First-principles data

Calculations on a Ge-for-Si substitution in α-cristobalite silicon dioxide (1/8 substitution) with HSE06@PBE yield a calculated widest gap near the Fermi level of 7.199 eV and a calculated gap between filled and empty levels of 7.199 eV. Measurements on undoped SiO2 (quartz, P3121) find a band gap of 9.0 eV (approximate). Calculations on a F-for-O substitution (site 1 of 5) in rhombohedral Mg2Zn3O5 (R3m, No. 160) (20% F-doped) with DFT-PBE yield a calculated widest gap near the Fermi level of 0.256 eV and a calculated gap between filled and empty levels of 0.000 eV. Measurements on Zn0.6Mg0.4O (alloy, wurtzite, P63mc) find an optical gap of 4.35 eV (film, 298 K, direct-gap plot, excitonic edge, barrier layer, optical transmittance). With r2SCAN+rVV10, we obtain for β-bismuth monoiodide (C2/m, No. 12) a calculated widest gap near the Fermi level of 0.965 eV and a calculated gap between filled and empty levels of 0.965 eV. Experiment gives it a band gap of 0.09 eV (ARPES). Calculations on neutral Li in an interstitial position in triclinic InAl5As6 (P1, No. 1) (24-atom simulation cell) with DFT-PBEsol yield a calculated widest gap near the Fermi level of 1.273 eV and a calculated gap between filled and empty levels of 0.000 eV. Calculations on an O-for-N substitution (site 4 of 4) in alpha-silicon nitride (P31c, No. 159) (1/16 substitution) with DFT-PBE yield a calculated widest gap near the Fermi level of 4.462 eV and a calculated gap between filled and empty levels of 0.000 eV. As measured, undoped Si3N4 (P31c) has an optical gap of 5.6 eV (powder, diffuse reflectance edge). With DFT-HSE06, we obtain for a neutral Te-site vacancy (next to 3 Mo) in trigonal WMoS3Te (P3m1, No. 156) (36-atom simulation cell) a calculated widest gap near the Fermi level of 0.294 eV and a calculated gap between filled and empty levels of 0.294 eV. Calculations on Ga4TeSe2S (P3m1) with RPBE+D3 yield a calculated widest gap near the Fermi level of 0.427 eV and a calculated gap between filled and empty levels of 0.427 eV. Calculations on triclinic In2Ga3Al2As7 (P1, No. 1) with DFT-HSE06 yield a calculated widest gap near the Fermi level of 1.339 eV and a calculated gap between filled and empty levels of 1.339 eV. Calculations on a neutral Se vacancy (site 6 of 6) in InGa3TeSe3 (P1) (32-atom cell) with PBE+D3(BJ) yield a calculated widest gap near the Fermi level of 0.303 eV and a calculated gap between filled and empty levels of 0.303 eV. With HSE06+D3(BJ), we obtain for a neutral Ga-site vacancy in tetragonal InGaAl2N4 (I-4, No. 82) (40-atom simulation cell) a calculated widest gap near the Fermi level of 1.215 eV, a calculated gap between filled and empty levels of 0.775 eV, a net spin moment of the cell of 3 μB and a largest spin moment on one atom of 0.490 μB. Calculations on a neutral Te-site vacancy (site 1 of 3) in trigonal Mo2SeTe3 (P3m1, No. 156) (24-atom simulation cell) with HSEsol yield a calculated widest gap near the Fermi level of 0.326 eV, a calculated gap between filled and empty levels of 0.326 eV, a net spin moment of the cell of 0.000 μB and a largest spin moment on one atom of 0.031 μB. Calculations on a neutral Sn-site vacancy (site 2 of 2) in trigonal TiSn3Se8 (P-3m1, No. 164) (36-atom simulation cell) with r2SCAN0 yield a calculated widest gap near the Fermi level of 1.283 eV and a calculated gap between filled and empty levels of 1.283 eV.